First-principles data

Compound	Space group	Theory	Remark	Result	measured
cubic Fe2BO4	Fd-3m	r²SCAN+U	-	maximum magnetic moment on an individual atom 3.77 μ_B; Js 1.74 T; absolute spin polarisation at the Fermi level 100 %; energy by which FM order is favored over the best competing order 31 meV per magnetic atom	-
hexagonal V2FeB6	P6/mmm	GGA-PBE	-	maximum magnetic moment on an individual atom 1.06 μ_B; Js 0.00 T; absolute spin polarisation at the Fermi level 0.0 %; energy by which FM order is favored over the best competing order -3 meV per magnetic atom	-
orthorhombic potassium manganese chloride	Pnma	GGA-PBE	-	maximum magnetic moment on an individual atom 4.29 μ_B; Js 0.00 T; energy by which FM order is favored over the best competing order -91 meV per magnetic atom	ordered moment 3.78 μB (orthorhombic, for Mn, 1.4 K)
trigonal cesium hexafluororhenate(IV)	P-3m1	r²SCAN+rVV10	-	maximum magnetic moment on an individual atom 1.47 μ_B; Js 0.00 T; energy by which FM order is favored over the best competing order -1 meV per magnetic atom	-
SrTcO3	Pnma	GGA-PBE	-	maximum magnetic moment on an individual atom 1.28 μ_B; Js 0.00 T; energy by which FM order is favored over the best competing order -260 meV per magnetic atom	ordered moment 2.13 μB (for Tc, at a low temperature)
monoclinic Cu2Fe(CN)4	C2/m	r²SCAN	-	maximum magnetic moment on an individual atom 3.39 μ_B; Js 0.00 T; energy by which FM order is favored over the best competing order -31 meV per magnetic atom	-
rhombohedral Cs3Pb4O6	R3	r²SCAN	-	maximum magnetic moment on an individual atom 0.14 μ_B; Js 0.03 T; absolute spin polarisation at the Fermi level 37 %; energy by which FM order is favored over the best competing order 9 meV per magnetic atom	-
VMnRu2	Fm-3m	GGA-PBE	-	maximum magnetic moment on an individual atom 3.19 μ_B; Js 0.85 T; absolute spin polarisation at the Fermi level 63 %; energy by which FM order is favored over the best competing order 18 meV per magnetic atom	-
monoclinic Cr3O2F5	C2/c	r²SCAN+U	-	maximum magnetic moment on an individual atom 2.35 μ_B; Js 0.00 T; energy by which FM order is favored over the best competing order -19 meV per magnetic atom	-
orthorhombic CsFeCu3As2	Pnma	r²SCAN+rVV10	the magnetic order is undecided	maximum magnetic moment on an individual atom 2.96 μ_B; Js 0.00 T; absolute spin polarisation at the Fermi level 0.0 %; energy by which FM order is favored over the best competing order -1 meV per magnetic atom	-
tetragonal RbLaOs2O7	P4/mmm	r²SCAN	-	maximum magnetic moment on an individual atom 0.97 μ_B; Js 0.00 T; energy by which FM order is favored over the best competing order -77 meV per magnetic atom	-
rhombohedral Ti3Cu2As4	R-3m	r²SCAN	the magnetic order is undecided	maximum magnetic moment on an individual atom 0.22 μ_B; Js 0.03 T; absolute spin polarisation at the Fermi level 37 %; energy by which FM order is favored over the best competing order -0.9 meV per magnetic atom	-
rhombohedral Eu2PI	R-3m	r²SCAN	-	maximum magnetic moment on an individual atom 6.82 μ_B; Js 1.28 T; absolute spin polarisation at the Fermi level 100 %; energy by which FM order is favored over the best competing order 4 meV per magnetic atom	-
monoclinic AgFeCl6	P2/m	r²SCAN+U+rVV10	-	maximum magnetic moment on an individual atom 4.05 μ_B; Js 0.00 T; energy by which FM order is favored over the best competing order -12 meV per magnetic atom	-
cubic Cs2NaPbF6	Fm-3m	r²SCAN	-	maximum magnetic moment on an individual atom 0.17 μ_B; Js 0.00 T; energy by which FM order is favored over the best competing order -2 meV per magnetic atom	-
cubic Os2MnGa	Fm-3m	r²SCAN	-	maximum magnetic moment on an individual atom 2.79 μ_B; Js 0.00 T; absolute spin polarisation at the Fermi level 0.0 %; energy by which FM order is favored over the best competing order -25 meV per magnetic atom	-
monoclinic AgNi3Cl8	P2/m	r²SCAN+U	the magnetic order is undecided	maximum magnetic moment on an individual atom 1.67 μ_B; Js 0.00 T; energy by which FM order is favored over the best competing order -1 meV per magnetic atom	-
hexagonal Mn(OH)Cl	P63mc	r²SCAN+rVV10	-	maximum magnetic moment on an individual atom 4.18 μ_B; Js 0.00 T; energy by which FM order is favored over the best competing order -14 meV per magnetic atom	-
monoclinic Eu3Al2P4	C2/c	r²SCAN+rVV10	-	maximum magnetic moment on an individual atom 6.80 μ_B; Js 1.17 T; absolute spin polarisation at the Fermi level 100 %; energy by which FM order is favored over the best competing order 11 meV per magnetic atom	-
orthorhombic Mn3Fe2RuAs3	Amm2	GGA-PBE	-	maximum magnetic moment on an individual atom 3.17 μ_B; Js 1.21 T; absolute spin polarisation at the Fermi level 47 %; energy by which FM order is favored over the best competing order 67 meV per magnetic atom	-
cubic RbRu2O6	Fd-3m	r²SCAN	-	maximum magnetic moment on an individual atom 1.04 μ_B; Js 0.00 T; absolute spin polarisation at the Fermi level 0.0 %; energy by which FM order is favored over the best competing order -51.8 meV per magnetic atom	-
rhombohedral NaMnCrCl6	R3	GGA-PBE	-	maximum magnetic moment on an individual atom 4.32 μ_B; Js 0.10 T; energy by which FM order is favored over the best competing order -7 meV per magnetic atom	-
hexagonal KBaCd2Tl2	P63/mmc	r²SCAN	-	maximum magnetic moment on an individual atom 0.05 μ_B; Js 0.03 T; absolute spin polarisation at the Fermi level 52 %; energy by which FM order is favored over the best competing order 3 meV per magnetic atom	-
ReCl4	Cmce	r²SCAN+rVV10	-	maximum magnetic moment on an individual atom 1.55 μ_B; Js 0.00 T; energy by which FM order is favored over the best competing order -86.1 meV per magnetic atom	-